When K2BaSrSb2 (#115) is calculated with SevenNet-l3i5 (machine-learned potential), the bulk modulus B0 is 18 GPa. We ran HSE03 on Zr3ZnC (Pm-3m) and found that its DOS within ~0.2 eV of EF is 0.419 states/eV per atom, its arithmetic mean of the Voigt and Reuss shear moduli is 101.6 GPa, its Hill Young's modulus EH is 245.5 GPa, its C11 is 314.7 GPa, its C12 is 52.77 GPa and its C44 is 85.66 GPa. We ran PBEsol+SOC on CuC4N2H4Cl2 (C2/m) and found that its computed band-gap energy is 0.3 eV. We ran SG4 on Sr2AuO2Br (R-3m) and found that its ε∞ (isotropic average) is 3.942, its isotropically averaged refractive index n(λ → ∞) is 1.985 and its birefringence (ne − no) is -0.002. We ran PBEsol on anti-CdI2-type dititanium oxide (+2% uniaxial strain along [1-100]) (remark: without LO-TO splitting) and found that its top zone-centre optical mode is 500 cm-1. We ran PBEsol on HfZr4Ag (P4/mmm) and found that its out-of-plane (c-axis) ρλ product is 22.75 10⁻¹⁶ Ω m², its Voigt-Reuss-Hill Poisson ratio ν_VRH is 0.338, its aggregate compressional wave velocity VP is 4.266 km s⁻¹, its S-wave velocity of the polycrystalline material is 2.109 km s⁻¹ and its θD from the mean sound velocity is 254.9 K. We ran PBEsol on TaGa3 (Fmmm) (remark: doubtful: it relaxed to a cell whose proportions differ from the given one's by over 8%) and found that its volume per atom is 15 A^3/atom. When TaGa3 (I4/mmm) is measured, the volume is 16.05 Å³/atom (diffraction). When Al4PAs2Sb (#111) (+2.4% uniaxial strain along [110]) is calculated with PET-OMat-S (machine-learned potential), the lattice thermal conductivity (κxx + κyy + κzz)/3 at room temperature is 31.35 W/(m·K), the phonon thermal conductivity perpendicular to the c-axis at room temperature is 31.21 W/(m·K), the κL,c(300 K) is 31.63 W/(m·K) and the average κL at room temperature (isotopically pure) is 31.91 W/(m·K). When Al2PSb (#156) (-3% uniaxial strain along [11-20]) is calculated with r2SCAN, the average transverse strain is 0.673 %. We ran r2SCAN on Cu2GaAlO4 (#82) and found that its enthalpy of formation is -1.7 eV per atom. When Ga3Al5 (#65) is calculated with HSE06 (remark: doubtful: it relaxed to a cell whose proportions differ from the given one's by over 8%), the volume per atom is 17 A^3/atom. We ran r2SCAN on In2Al3GaP4Sb2 (#8) and found that its volume per atom is 25 A^3/atom. When LaTaNi2Ge2 (P-3m1) is calculated with r2SCAN, the mass per unit volume is 9.138 g cm⁻³, the average nearest-neighbor distance ⟨dNN⟩ is 2.579 Å, the a-axis lattice constant is 4.129 Å, the c is 7.169 Å and the average distance from the Ta site to its 12 nearest neighbors is 2.720 Å. We ran PBEsol on HfZrB4 (Pmma) (2 + 2 superlattice) and found that its θD from the mean sound velocity is 813.8 K. When Cu2SiO3 (#36) (+1.6% biaxial strain in the (100) plane, other dimensions held) is calculated with rVV10, the E_strain is 6.978 meV atom⁻¹ and the average in-plane stress (σxx + σyy)/2 (tensile > 0) is 5.178 GPa. We ran PBEsol on Sr6N2BiSb (#225) and found that its enthalpy of formation is -1.0 eV per atom. We ran PET-OMat-S (machine-learned potential) on CdHgSe2 (P4/mmm) (remark: without LO-TO splitting) and found that its top zone-centre optical mode is 140 cm-1. When Mg3Te2S (#9) (at 0.5 GPa) is calculated with PBEsol, the static k value is 8. When GaSiO3 (P-31m) is calculated with HSE06, the computed smallest valence-to-conduction band gap at the same k-point is 5.225 eV. When Ti2WAl3 (#166) is calculated with SevenNet-l3i5 (machine-learned potential), the minimum optical phonon frequency ω_min at the Γ point (imaginary modes negative) is 31.64 cm-1. We ran PBEsol on In5P4Sb (#44) and found that its volume per atom is 27 A^3/atom. We ran LC-ωPBE+SOC on HfTiN2S (#107) (+1% biaxial strain in the (001) plane) and found that its minimum optical phonon frequency ω_min at the Γ point (imaginary modes negative) is 58.24 cm-1. We ran PBEsol on Cu3TaS3Te (#160) and found that its isotropically averaged refractive index n(λ → ∞) is 2.727 and its birefringence (ne − no) is 0.040. When CoSi2 (I4/mcm) (at 3 GPa) is calculated with GFN1-xTB (tight binding) (remark: without LO-TO splitting), the top zone-centre optical mode is 387 cm-1.